Computed values

| crystal | space group | theory | shear modulus [GPa] | Young's modulus [GPa] | observed |
|---|---|---|---|---|---|
| M'-type TaGdO₄ | - | DFT-r2SCAN | 74 | 193 | - |
| Pt₂RhCo₃ | R32 | DFT-r2SCAN | 102 | 268 | - |
| Li3CoPt4 | I4/mmm | DFT-r2SCAN | 59 | 155 | - |
| BeB2O4 | Pna21 | DFT-r2SCAN | 168 | 397 | - |
| Fe₅Si₃ | I4/mcm | DFT-PBEsol | 106 | 271 | Fe5Si3 (P63/mcm): Young's modulus = 225 GPa (polycrystal, 273 K, flexural resonance) |
| SnHfF₈ | Cmmm | DFT-r2SCAN | 43 | 103 | - |
| Bi₂Tl₂Te | R-3m | DFT-r2SCAN | 12 | 30 | - |
| MnZrSi₂ | Immm | DFT-r2SCAN | 111 | 261 | - |
| CuNi₄Co₃ | R-3m | DFT-r2SCAN | 99 | 257 | - |
| Ti₄O | Cmce | DFT-PBEsol | 52 | 139 | - |
| Ti5GeSb2 | I4/mcm | DFT-r2SCAN | 71 | 180 | - |
| WTc3C2 | P-6m2 | DFT-r2SCAN | 219.8 | 547 | - |
| BiFe₃Ta₃Sb₂ | P3m1 | DFT-PBEsol | 87 | 226 | - |
| Fe₄GeO₈ | R3m | r2SCAN+U | 18 | 48 | - |
| PdCuO₂ | Pmna | r2SCAN+U+rVV10 | 40 | 111 | - |
| corundum-type Mg4Ta2O9 | P-3c1 | DFT-r2SCAN | 86 | 219 | - |
| Mg2V2Rh5Al | R-3m | DFT-r2SCAN | 65 | 174 | - |
| Mn₅TeCl₉ | P2₁2₁2 | r2SCAN+rVV10 | 21 | 55 | - |
| B1 ThC | - | DFT-PBEsol | 75 | 191 | - |
| GaCo₃Mn₂ | Cmmm | DFT-r2SCAN | 100 | 249 | - |
| TiZrPb₂O₆ | P4mm | r2SCAN+rVV10 | 53.1 | 139 | PbZr0.5Ti0.5O3 (alloy): shear modulus = 30 GPa (ceramic, sample possibly porous) |
| TaNb3N4 | P-6 | DFT-r2SCAN | 183 | 458 | - |
| Pb₃AgSe₃Br | Pm-3m | r2SCAN+rVV10 | 19 | 51 | - |
| α-NbO₅P | - | DFT-r2SCAN | 59 | 134 | - |